Computed values

When C16H16O4S in P-1 is calculated with r2SCAN+rVV10, the atomic volume is 9.2 Å3/atom.
We ran r²SCAN on Nb6VAl intermetallic in Pm-3 and found that its atomic volume is 17.3 Å3/atom.
We ran r2SCAN+rVV10 on GdBi in Fm-3m and found that its atomic volume is 31.9 Å3/atom.
When HfCo4Ir intermetallic in F-43m is calculated with r²SCAN, the atomic volume is 12.7 Å3/atom.
We ran r2SCAN+rVV10 on CaScTe2 in R-3m and found that its atomic volume is 28.1 Å3/atom.
When Ti2NiAl intermetallic in P4/mmm is calculated with r²SCAN, the atomic volume is 14.7 Å3/atom.
We ran r2SCAN+rVV10 on Fr2CuMnS4 (francium copper manganese sulfide) in Fddd and found that its atomic volume is 29.2 Å3/atom.
When Y2Ru4Ge3P in P4mm is calculated with r²SCAN, the atomic volume is 17.1 Å3/atom.
We ran r²SCAN on Y2NiIrAl4 in Amm2 and found that its atomic volume is 18.4 Å3/atom.
When Sc2ZrGa intermetallic in P4/mmm is calculated with r²SCAN, the atomic volume is 21.3 Å3/atom.
We ran r²SCAN on ScMgZnAl in F-43m and found that its atomic volume is 18.3 Å3/atom.
We ran r²SCAN on La2CoIr4P3 (lanthanum cobalt iridium phosphide) in P-4m2 and found that its atomic volume is 17.0 Å3/atom.
We ran r2SCAN+rVV10 on Th2RuSe (thorium ruthenium selenide) in R-3m and found that its atomic volume is 26.3 Å3/atom.
When MoO3 (molybdenum oxide) in Cmcm is calculated with r²SCAN, the atomic volume is 14.3 Å3/atom. Experimentally, MoO3 (Pnma) has a volume of 12.68 Å³/atom (diffraction).
We ran r²SCAN on ZrCu4Au intermetallic in F-43m and found that its atomic volume is 13.8 Å3/atom.
When Y3Ni3In intermetallic in Cmcm is calculated with r²SCAN, the atomic volume is 20.0 Å3/atom.